DFT results

* ScSeS in P-1: DFT-PBEsol (remark: doubtful: the gap is so narrow that the bands may be inverted) harmonic average of the effective mass of holes over crystal directions 0.164 m_e
* VPtSe2Te2 in Cm, magnetic moments in a 120° spiral: r2SCAN+D3(BJ) density of states within about 0.4 eV of the Fermi energy 0.361 states/eV per atom, maximum local spin moment 1.089 μ_B, relative energy (FM start = 0) 50.33 meV per V atom
* RuCoSi in P4/nmm: PBEsol+DMFT largest long-lived d-shell local moment in the paramagnetic state 0.300 μ_B, maximum equal-time d-shell moment 1.497 μ_B, m*/m_band 1.458
* Sr3Ga3Ge2TaO14 in P321, +3% biaxial strain in (0001), no Poisson relaxation: DFT-PBEsol (remark: doubtful: two programs disagree under PBEsol) strain energy per atom 14.71 meV atom⁻¹
* FeCo5Cd2 in I4/mmm: DFT (LDA) ΔEf 0.2 eV/atom
* NiPtO3 in R-3: sX-LDA magnetization M 0.0 Bohr magnetons per atom
* C18H10I2N2O4 in P2_1/c: SCAN+rVV10 (remark: doubtful: it relaxed to a cell whose proportions differ from the given one's by over 8%) volume per atom 11 Å3/atom; vs expt.: volume = 12.44 Å³/atom (293 K, diffraction)
* Mn3FeCo2Ni6 in Pmm2: DFT-PBEsol density of states within about 0.4 eV of the Fermi energy 1.233 states/eV per atom, electron spin polarization in an energy window around EF 16.03 %, maximum local spin moment 2.738 μ_B
* Sr2Fe3O5 in Cmmm: DFT (LDA) (remark: doubtful: it includes the strain energy of another functional's geometry) ΔEf -2.0 eV/atom
* Y7LuC3N in R3m, at a pressure of 4.5 GPa: BEEF-vdW volume per atom 21 Å3/atom
* Sr2Pd3CdBi4 in P-4m2: DFT-HSE06 computed band gap 0.0 eV
* BaCa2GaO4F in I4/mcm, (001) biaxial strain, ε = -3%: DFT (LDA) computed minimum direct band gap 4.432 eV
* SnGeSTe in Pm: rev-vdW-DF2 volume per atom 26 Å3/atom
* V5Ru4Ir in P4/mmm: DFT-PBEsol volume per atom 13 Å3/atom
* ZnMn2CrO6 in R3: DFT-PBEsol magnetization M 0.4 Bohr magnetons per atom
* Pt2AgCuAl6 in P3m1: MACE-MPA-0 (machine-learned potential) (remark: without LO-TO splitting) ω_max(Γ) 349 cm^-1
* TiNiCo2 in P4/mmm, at a pressure of 5 GPa: rMS-RPBEl volume per atom 11 Å3/atom
* Ag2CuNTe4 in I-42m: OFR2 density of states within about 0.4 eV of the Fermi energy 0.650 states/eV per atom
* NbOBrI2 in C2/m, at 4 GPa: HSE06+D3 longest Nb–X distance (X = first-shell neighbor) 1.902 Å, change in cell volume -16.10 %
* Ti4CoSe8 in C2/m: DFT-PBEsol magnetization M 0.1 Bohr magnetons per atom
* CS2 (carbon disulfide) in Cmce, at a pressure of 1.5 GPa: DFT (LDA) enthalpy relative to the P42/mnm phase -24.73 meV atom⁻¹
* Ir3AgCu4 in Cm, (001) biaxial strain, ε = +0.5%: DFT-r2SCAN density of states within about 0.2 eV of the Fermi energy 1.014 states/eV per atom, strain energy per atom 0.591 meV atom⁻¹, average of the two in-plane principal stresses (tension taken as positive) 1.350 GPa
* CuBSSe in Cc, +1.6% biaxial strain in (100), no Poisson relaxation: sX-LDA lowest photon energy hν with α ≥ 10 μm⁻¹ 3.557 eV, power reflection coefficient at 589 nm 24.15 %, RI at 589 nm 2.932, absorption index k at 589 nm 0.000, RI at 193 nm 2.318, absorption index k at 193 nm 1.153
* Zr4CoRh5Sn4 in Pm: DFT-HSE06 (remark: doubtful: it includes the strain energy of another functional's geometry) ΔEf -0.9 eV/atom